Calculated properties

Ti₄BN₂ in Cmcm, orthorhombic, neutral N vacancy defect by r²SCAN => change of the net moment by a vacancy 0.00 μB
Na₂Ba₆Nb₂O₁₇P₂ in P3̄m1, trigonal by r²SCAN => net magnetic moment 0.0 μB per atom
C₄H₄N₈ in P2₁/c, monoclinic by r²SCAN => density 1.56 g/cm³, energy above competing phases 279 meV/atom, cohesive energy 4.73 eV/atom
Bi₈Ga₁₅RuP₈ in C2, monoclinic, (221̄) surface plane by r2SCAN+rVV10 => surface energy 0.7 J/m²
Sc₆Se₂S₃ in C2/m, monoclinic by r2SCAN+rVV10 => formation energy -1.8 eV per atom
ordered GeSe₀.₇₅S₀.₂₅ in P1̄, triclinic by DD-r2SCANH with spin-orbit coupling => calculated band gap 1.5 eV [experimental value: GeSe0.75S0.25 (alloy, Pnma): band gap 1.27 eV (nanostructure, diffuse reflectance)]
MnCa₆N₅ in P6₃/mcm, hexagonal by r²SCAN => largest atomic moment 1.63 μB, magnetisation 0.00 T, lead of parallel spins over the best other order -4 meV per magnetic atom
Ru₆MnSi₅ in P3̄m1, trigonal by r²SCAN => largest atomic moment 3.58 μB, magnetisation 0.31 T, size of the spin polarisation at Fermi level 33 %, lead of parallel spins over the best other order 18 meV per magnetic atom